| Formula | Symmetry | expt. | Method | Result |
|---|---|---|---|---|
| tellurium trioxide | P4₂/nmc, no. 137 | TeO3 (VF3-type rhombohedral (phase I, beta-TeO3), R-3c): band gap 3.25 eV (powder) | HSE06 | theoretical E_g^dir 2.83 eV; theoretical band gap in the presence of spin-orbit coupling 2.84 eV |
| Cs₃BiO₃ | I-43m, no. 217 | - | HSE06 | theoretical E_g^dir 3.86 eV; mass per unit volume 5.19 g/cm^3 |
| KCa2Ta3O10 | P21 | - | HSE06 | theoretical E_g^dir 4.19 eV |
| Hg₇In₂Se₈S₂ | P-4, no. 81 | - | HSE06 | theoretical E_g^dir 1.08 eV; theoretical band gap in the presence of spin-orbit coupling 1.02 eV |
| BiCuO₂ | P2₁/m, no. 11 | - | HSE06 | theoretical E_g^dir 2.47 eV; theoretical band gap in the presence of spin-orbit coupling 1.99 eV; mass per unit volume 7.50 g/cm^3; formation energy ΔE_cp relative to the most competing phases 29 meV/atom |
| delafossite CuAlO2 | R-3m | density 5.104 g/cm³ (rhombohedral, X-ray) | HSEsol | theoretical E_g^dir 3.90 eV; mass per unit volume 5.23 g/cm^3; formation energy ΔE_cp relative to the most competing phases -37 meV/atom |
| MgSO4 | Pnma | MgSO4 (Cmcm): density 2.93 g/cm³ | HSE06 | theoretical E_g^dir 7.85 eV; mass per unit volume 2.89 g/cm^3; formation energy ΔE_cp relative to the most competing phases -63 meV/atom |
| barium indate | I4₁22, no. 98 | Ba2In2O5 (Ima2): optical gap 2.94 eV (at an unstated temperature, by diffuse reflectance spectroscopy, on a polycrystal) | HSE06 | theoretical E_g^dir 2.07 eV |
| Sc₂Hf₃N₆ | C2/m, no. 12 | - | HSE06 | theoretical E_g^dir 2.13 eV; theoretical band gap in the presence of spin-orbit coupling 1.38 eV |
| LiCuGaAlS₄ | P222₁, no. 17 | - | HSE06 | theoretical E_g^dir 3.20 eV |
| SrCa2N2 | C2/m | - | HSE06 | theoretical E_g^dir 1.91 eV |
| Hf₆SnO₁₃ | P-1, no. 2 | - | HSE06 | theoretical E_g^dir 3.39 eV |
| YB3O6 | C2 | - | HSE06 | theoretical E_g^dir 6.90 eV |
| Ca3MoO6 | R-3c | - | HSE06 | theoretical E_g^dir 3.86 eV |
| scheelite-type YVO4 | I41/a | YVO4 (I41/amd): band gap 3.8 eV; YVO4 (zircon, I41/amd): density 4.21 g/cm³ | HSE06 | theoretical E_g^dir 4.53 eV; mass per unit volume 4.80 g/cm^3; formation energy ΔE_cp relative to the most competing phases 46 meV/atom |
| Cu₂GeO₃ | P6₃/mmc, no. 194 | - | HSE06 | theoretical E_g^dir 2.98 eV; theoretical band gap in the presence of spin-orbit coupling 2.88 eV; mass per unit volume 2.92 g/cm^3; formation energy ΔE_cp relative to the most competing phases 69 meV/atom |